Simulation summary

AlHg₄Sr₅ (No. 123)
functional: PBE+rVV10L
density of states within about 0.2 eV of the Fermi level: 0.638 states/eV per atom

La2Sc2PbSi (I4mm), on the lattice of La2Sc2GeSi
functional: DFT-PBEsol
density of states within about 0.2 eV of the Fermi level: 1.262 states/eV per atom

Mg₂CdSb₂ (No. 164)
functional: DFT-r2SCAN
density of states within about 0.2 eV of the Fermi level: 0.098 states/eV per atom

Sn₂Cu₃Ni₃ (No. 166)
functional: DFT-r2SCAN
density of states within about 0.2 eV of the Fermi level: 0.395 states/eV per atom

hcp La (P63/mmc)
functional: DFT-PBE
density of states within about 0.2 eV of the Fermi level: 2.038 states/eV per atom
mean Fermi velocity: 3.252 10⁵ m/s

Cu₂VTi (No. 25)
functional: AM05+SOC
density of states within about 0.2 eV of the Fermi level: 0.794 states/eV per atom
mean Fermi velocity: 3.270 10⁵ m/s

RuZrP (No. 189), on the lattice of TiRuP
functional: DFT-r2SCAN
density of states within about 0.2 eV of the Fermi level: 0.568 states/eV per atom

V₂SiC (No. 123)
functional: DFT-PBE
density of states within about 0.2 eV of the Fermi level: 0.760 states/eV per atom
mean Fermi velocity: 3.567 10⁵ m/s
shear modulus (Hill average): 88.96 GPa
Young's modulus (Hill average): 230.5 GPa
elastic constant C11: 319.7 GPa
elastic constant C12: 172.8 GPa

Pb₃Ge₅ (No. 25)
functional: DFT-r2SCAN
density of states within about 0.2 eV of the Fermi level: 0.166 states/eV per atom

W₂Ta₂HfC₅ (No. 44), +2.4% uniaxial strain along [010], other dimensions held
functional: DFT-PBEsol
density of states within about 0.2 eV of the Fermi level: 0.409 states/eV per atom
energy relative to the unstrained cell: 12.50 meV/atom
uniaxial stress, positive in tension: 14.91 GPa

Al₄CuAg (No. 123)
functional: DFT-PBE
density of states within about 0.2 eV of the Fermi level: 0.306 states/eV per atom

AlPtMo₆ (No. 200), +2% uniaxial strain along [001], other dimensions held
functional: DFT-PBEsol
remark: doubtful
density of states within about 0.2 eV of the Fermi level: 0.617 states/eV per atom

MnCuP (P-62m)
functional: rev-vdW-DF2
density of states within about 0.2 eV of the Fermi level: 0.681 states/eV per atom
spin polarisation near the Fermi level: -3.51 %
largest spin moment on one atom: 2.512 μB

Al₇Cu (No. 12)
functional: DFT-PBEsol
density of states within about 0.2 eV of the Fermi level: 0.376 states/eV per atom

PbFe₂BaO₆ (No. 123), -2.4% biaxial strain in the (001) plane, other dimensions held
functional: RPBE
density of states within about 0.2 eV of the Fermi level: 0.267 states/eV per atom
spin polarisation near the Fermi level: -7.71 %
largest spin moment on one atom: 2.768 μB

HfLi₅NAs₂ (No. 123)
functional: DFT-PBEsol
density of states within about 0.2 eV of the Fermi level: 0.106 states/eV per atom
shear modulus (Hill average): 49.90 GPa
Young's modulus (Hill average): 120.4 GPa
elastic constant C11: 134.6 GPa
elastic constant C12: 29.88 GPa
elastic constant C13: 18.02 GPa

B2 RuSc, +3% biaxial strain in the (111) plane
functional: DFT-PBEsol
density of states within about 0.2 eV of the Fermi level: 0.934 states/eV per atom
mean Fermi velocity: 4.967 10⁵ m/s
energy relative to the unstrained cell: 18.15 meV/atom
mean in-plane stress, positive in tension: 5.979 GPa

A15 Cr₃Si, at 8 GPa
functional: SCAN
density of states within about 0.2 eV of the Fermi level: 0.613 states/eV per atom

Ge₃Pb₂C₃ (No. 156)
functional: DFT-PBE
density of states within about 0.2 eV of the Fermi level: 0.200 states/eV per atom

Si₃CGe₂ (No. 156), -4.5% biaxial strain in the (0001) plane, other dimensions held
functional: PW91
density of states within about 0.2 eV of the Fermi level: 0.221 states/eV per atom

GaInNAs (No. 156)
functional: revPBE
density of states within about 0.2 eV of the Fermi level: 0.297 states/eV per atom

Co₂B (No. 140)
functional: DFT-PBE
density of states within about 0.2 eV of the Fermi level: 1.028 states/eV per atom
spin polarisation near the Fermi level: -49.09 %
largest spin moment on one atom: 0.980 μB
experiment: ordered moment = 0.8 μB (tetragonal CuAl2-type, for Co)

SiGe (No. 194)
functional: GFN1-xTB (tight binding)
density of states within about 0.2 eV of the Fermi level: 0.496 states/eV per atom
mean Fermi velocity: 6.301 10⁵ m/s
energy relative to the I-4m2 structure: -53.25 meV/atom

Sn₈CuAu (No. 21)
functional: DFT-PBEsol
remark: doubtful
density of states within about 0.2 eV of the Fermi level: 0.455 states/eV per atom

Cu₂PbBaO₄ (No. 38)
functional: DFT-PBE
density of states within about 0.2 eV of the Fermi level: 0.190 states/eV per atom

CuRuNb₂ (No. 123), -3% uniaxial strain along [001], other dimensions held
functional: DFT-r2SCAN
density of states within about 0.2 eV of the Fermi level: 0.709 states/eV per atom
mean Fermi velocity: 3.183 10⁵ m/s
energy relative to the unstrained cell: 11.42 meV/atom
uniaxial stress, positive in tension: -7.805 GPa

MnFe₄ (No. 166), at 4.5 GPa
functional: DFT (LDA)
density of states within about 0.2 eV of the Fermi level: 1.714 states/eV per atom
largest spin moment on one atom: 0.005 μB

hexagonal WC (No. 187), -3% biaxial strain in the (0001) plane
functional: DFT-PBE
density of states within about 0.2 eV of the Fermi level: 0.127 states/eV per atom
energy relative to the unstrained cell: 55.40 meV/atom
mean in-plane stress, positive in tension: -29.75 GPa

CoMgO₃ (No. 221)
functional: LAK
density of states within about 0.2 eV of the Fermi level: 0.592 states/eV per atom
spin polarisation near the Fermi level: -76.04 %
largest spin moment on one atom: 2.078 μB

beta-Sn, -2.4% uniaxial strain along [110], other dimensions held
functional: DFT-PBEsol
density of states within about 0.2 eV of the Fermi level: 0.454 states/eV per atom
mean Fermi velocity: 13.18 10⁵ m/s
energy relative to the unstrained cell: 4.984 meV/atom
uniaxial stress, positive in tension: -2.567 GPa

SnCuO2, sheet
functional: DFT-PBEsol
remark: doubtful
density of states within about 0.2 eV of the Fermi level: 0.266 states/eV per atom

SnPdCu (No. 139)
functional: WC+SOC
density of states within about 0.2 eV of the Fermi level: 0.374 states/eV per atom